DFT results

DFT-r2SCAN run on Pd3Au4 (Immm), (010) surface, 5.9 Å film finished: WF = 5.12 eV
DFT-HSE06 run on Al6Y (P4/nbm, No. 125), neutral yttrium self-interstitial (Y_i), 28-atom cell, Al-rich (remark: doubtful: it includes the strain energy of another functional's geometry) finished: E_form = 1.12 eV
DFT-r2SCAN run on MgIn2Ru3Co6C3 (C2/m) (remark: doubtful: it includes the strain energy of another functional's geometry) finished: heat of formation = 0.02 eV atom⁻¹
PET-OMAD-S (machine-learned potential) run on BaCa2P2(10-11) slab (P-3m1, No. 164), 7.2 Å film finished: specific surface energy = 0.43 J m⁻²
DFT-HSE06 run on LiNbO3-type O3PbZn, neutral vacancy on the zinc sublattice (VZn), 40-atom cell finished: computed widest gap in the density of states around E_F = 0.237 eV, computed ε(lowest unoccupied) − ε(highest occupied) = 0.201 eV, net spin magnetic moment per cell = 2 μB, maximum site-projected spin moment = 0.241 μB
BEEF-vdW run on AsCuPSr2 (Cmc2_1, No. 36) (remark: doubtful: it includes the strain energy of another functional's geometry) finished: heat of formation = -0.83 eV atom⁻¹
DFT (LDA) run on strontium peroxide(100) slab (Cmcm, No. 63), 10.3 Å film (remark: doubtful: it includes the strain energy of another functional's geometry) finished: specific surface energy = 0.54 J m⁻²
DFT-HSE06 run on BaPdTe, thin film exposing the (110) face, about 11 Å thick (on the ordered crystal's own axes) finished: EA = 2.60 eV
DFT-r2SCAN run on CoGe2Hf2(100) slab (P4/mbm, No. 127), 12.4 Å film finished: WF = 3.80 eV
DFT-r2SCAN run on Mn6N (C2/m), neutral H interstitial, 28-atom cell finished: maximum change in position of a host atom = 0.083 Å
DFT-HSE06 run on gallium antimonide (R-3m, No. 166), neutral vacancy on the gallium sublattice (VGa), 28-atom cell finished: computed widest gap in the density of states around E_F = 0.226 eV, computed ε(lowest unoccupied) − ε(highest occupied) = 0.000 eV; vs lab value: undoped GaSb (F-43m): band gap = 0.8 eV (80 K, optical absorption edge)
DFT-HSE06 run on Bi2Ge3Te6 (Cm, No. 8), tellurium-site selenium (SeTe) (site 4 of 6), 1 in 18 (remark: doubtful: it includes the strain energy of another functional's geometry) finished: ΔE_sub = -0.27 eV
PET-OMat-S (machine-learned potential) run on CoFeMn14 (P4/mmm, No. 123), neutral vacancy on the manganese sublattice (VMn) (site 2 of 5), 32-atom cell, from the pure elements (remark: doubtful: it relaxed to a cell whose proportions differ from the given one's by over 8%) finished: E_form = 2.30 eV
DFT-PBEsol run on CMoTi (I4_1md, No. 109), molybdenum-site tungsten (WMo), 1 in 10 finished: mean density of states in a window of roughly ±0.4 eV centred on E_F = 0.650 states/eV per atom
DFT-PBEsol run on CaPdNiAl5 (Imm2) finished: lowest ω_opt(Γ) (< 0 if imaginary) = 108.2 cm^-1
r2SCAN+SOC run on AgGaZn (P3m1, No. 156) (remark: doubtful) finished: mean density of states in a window of roughly ±0.4 eV centred on E_F = 0.322 states/eV per atom
DFT-HSE06 run on Ge3SiSn2 (P1, No. 1), neutral vacancy on the germanium sublattice (VGe) (site 2 of 6), 24-atom cell finished: computed ε(lowest unoccupied) − ε(highest occupied) = 0.000 eV
r2SCAN+rVV10 run on CrFrN2 (Fd-3m, No. 227), chromium-site molybdenum (MoCr), 1 in 8 finished: mean density of states in a window of roughly ±0.4 eV centred on E_F = 0.404 states/eV per atom
DFT-r2SCAN run on Al4C2SSe (I-4, No. 82) finished: a-axis lattice constant = 5.099 Å, lattice parameter c = 9.740 Å
DFT-PBEsol run on CoF6Tl (R-3, No. 148) finished: mean density of states in a window of roughly ±0.4 eV centred on E_F = 0.487 states/eV per atom, spin polarisation in the vicinity of the Fermi level = -91.17 %, maximum site-projected spin moment = 3.054 μB
HISS run on AgSe4Zr2 (I4_1/amd, No. 141) finished: mean density of states in a window of roughly ±0.4 eV centred on E_F = 0.363 states/eV per atom
DFT-PBEsol run on Ni4PdPt3(110) slab (P4mm, No. 99), 3.8 Å film finished: mean density of states in a window of roughly ±0.2 eV centred on E_F = 1.689 states/eV per atom, spin polarisation in the vicinity of the Fermi level = -47.78 %, maximum site-projected spin moment = 0.842 μB
DFT-r2SCAN run on AsAuC2Mn4 (P-6m2, No. 187), neutral vacancy on the manganese sublattice (VMn) (site 2 of 2), 32-atom cell finished: mean outward relaxation of the nearest neighbours around the defect = 0.064 Å, maximum change in position of a host atom = 0.132 Å
r2SCAN+D3(BJ) run on TaNbMoWSe8 (Pm) finished: ρ = 7.744 g/cm3, average nearest-neighbour interatomic distance = 2.555 Å, a-axis lattice constant = 5.865 Å, lattice constant b = 3.381 Å, lattice parameter c = 12.96 Å, ∠(a, c) of the conventional cell = 98.66 degrees
r2SCAN+rVV10 run on double perovskite CoNbO6Sr2 (Fm-3m, No. 225), neutral interstitial lithium (Li_i), 40-atom cell, from the pure elements (remark: doubtful: the cells may be in different spin or electronic states, so their differences needn't come from the stated change) finished: E_form = 3.11 eV
DFT-r2SCAN run on Pd3Ru3Ta2 (Pmmm, No. 47), palladium-site nickel (NiPd) (next to 2 Pd, 6 Ru and 4 Ta), 1 in 12 finished: ΔE_sub = 0.15 eV
DFT-HSE06 run on PbSnTi6 (Amm2, No. 38) (remark: doubtful: it includes the strain energy of another functional's geometry) finished: alloy formation enthalpy from the Cmcm parent compounds Ti3Sn and Ti3Pb = 1.626 meV/atom
DFT-PBEsol run on Al12W (Im-3, No. 204) finished: mean density of states in a window of roughly ±0.4 eV centred on E_F = 0.332 states/eV per atom
WC run on Co5NiGa6 (Cmmm), (010) surface, 6.0 Å film finished: mean density of states in a window of roughly ±0.2 eV centred on E_F = 0.788 states/eV per atom, maximum site-projected spin moment = 0.017 μB
MACE-MPA-0 (machine-learned potential) run on Hf2NiCu3Ga2 (P3m1) finished: heat of formation = -0.39 eV atom⁻¹
DFT-r2SCAN run on BK2LiO3 (C2, No. 5), boron-site mercury (HgB), 1 in 4 finished: net spin magnetic moment per cell = 1 μB, maximum site-projected spin moment = 0.623 μB
r2SCAN+D3(BJ) run on Cd5Se4Te (I-4), (100) surface, 14.6 Å film finished: ionization energy = 5.74 eV